Computed values

compound	symmetry	case	observed	functional	atomic volume [Å3/atom]
Hg3Mg3Se5Te	P3m1, trigonal	-	-	CAM-B3LYP	29.0
Tl2HSBr	P4mm	-	-	DFT-PBEsol	24.8
MgZn2N2	P-3m1	+2% biaxial strain in the (0001) plane	-	PET-OMat-S+D3(BJ) (machine-learned potential)	11.1
Mn2B	I4/mcm, tetragonal	-	volume 9.29 Å³/atom (diffraction)	DFT (r2SCAN)	8.6
HfTiSe4	P2/m, monoclinic	-1% isotropic strain within the (100) plane	-	optB88-vdW	23.9
BaAs2O4	R-3m, rhombohedral	-	-	SevenNet-0+D3(BJ) (machine-learned potential)	17.4
rutile TaO2	P42/mnm, tetragonal	-	TaO2 (I41/a): volume 11.31 Å³/atom (diffraction)	hybrid DFT (HSE06)	11.7
Ti4Mo	I4/m, tetragonal	-	-	r²SCAN+rVV10	16.7